## Cs2Hg2Br2I3Cl [#6], +1.6% uniaxial strain along [001]
DFT (PBEsol) results
volume: 43.8 Å³/atom

## hafnium disilicide [#180]
DFT (LDA) results
volume: 15.4 Å³/atom
expt.: HfSi2 (Cmcm): volume 16.23 Å³/atom (diffraction)

## Co3As [#223]
SevenNet-0 (machine-learned potential) results
volume: 11.5 Å³/atom

## Sr2Cu2MgO2Se2 [#139], at 4 GPa
hybrid DFT (HSE06) results
volume: 16.1 Å³/atom

## SrAg4Zn [#187]
DFT (r2SCAN) results
volume: 21.1 Å³/atom

## ordered In4.5Ga0.5Pb [#123]
BEEF-vdW results
volume: 29.0 Å³/atom

## MnNi2 [P21/m], -3% uniaxial strain along [100]
SevenNet-0 (machine-learned potential) results
volume: 11.2 Å³/atom

## FeCo2Pt5 [#65]
PET-OMat-S (machine-learned potential) results
volume: 14.2 Å³/atom

## SmRhP [#109]
PET-OMat-S (machine-learned potential) results
volume: 19.5 Å³/atom

## CdIn7 [Fm-3m]
SevenNet-l3i5 (machine-learned potential) results
volume: 27.3 Å³/atom

## Co3Ag4Cu [#10]
PET-OMat-S (machine-learned potential) results
volume: 14.6 Å³/atom

## SrZn4Ge3 [#123]
r2SCAN+D3(BJ) results
volume: 18.8 Å³/atom